Formula	Space group	Case	Functional	Remark	Result	experiment
trigonal As$_{2}$B$_{7}$InP$_{6}$	No. 156	-	HSE06+D3(BJ)	-	calculated electronic band gap 0.00 eV	-
rhombohedral O$_{7}$SSn$_{4}$	No. 146	-	MACE-MPA-0 (machine-learned potential)	-	bulk modulus B 147 GPa	-
GaAl5P5Sb	P3m1	-	r²SCAN	-	mean atomic volume 21.8 A^3/atom	-
cinnabar cadmium telluride	No. 152	+4.5% shear strain between [11-20] and [1-100]	PBEsol	doubtful: the gap is so narrow that the bands may be crossed or inverted	calculated min. direct gap 0.192 eV	unstrained CdTe (F-43m): band gap 1.45 eV (298 K)
tetragonal FeHf$_{3}$Ir$_{2}$	No. 123	-1.2% biaxial strain in the (001) plane	SOGGA	doubtful	electronic density of states near the Fermi level (within about 0.2 eV) 0.741 states/eV per atom	-
Pt3PdS8	R-3m	-	r²SCAN+D3(BJ)	-	mean atomic volume 19.6 A^3/atom	-
tetragonal Ga$_{2}$Ir$_{3}$Nb	No. 123	at 5 GPa	r²SCAN	-	mean atomic volume 14.2 A^3/atom	-
orthorhombic Fe$_{8}$Ge$_{3}$SiZr$_{2}$	No. 38	spins alternating (100) planes	PBEsol	-	electronic density of states near the Fermi level (within about 0.4 eV) 0.989 states/eV per atom; spin polarization near E$_{F}$ 1.55 %; largest atomic spin magnetic moment 1.241 Bohr magnetons; energy relative to the ferromagnetically initialized state 11.05 meV per Fe atom	-
monoclinic lead tetrafluoride (PbF$_{4}$)	No. 15	-	HSE06+D3	-	CBM effective mass 0.39 m₀	-
HoSH	P-6m2	on the lattice of HoSeH	PBEsol	-	electronic density of states near the Fermi level (within about 0.2 eV) 2.351 states/eV per atom; average band velocity magnitude at E$_{F}$ 0.346 10⁵ m/s; spin polarization near E$_{F}$ -96.54 %; largest atomic spin magnetic moment 3.775 Bohr magnetons	-
hexagonal BaPd$_{2}$Si	No. 194	on the lattice of BaCu2Si	TM	-	electronic density of states near the Fermi level (within about 0.2 eV) 0.615 states/eV per atom	-
monoclinic BiO$_{3}$Sc	No. 9	-0.75% uniaxial strain along [001]	PBEsol	-	mean atomic volume 13.5 A^3/atom	unstrained BiO3Sc (C2): volume 13.73 Å³/atom (diffraction)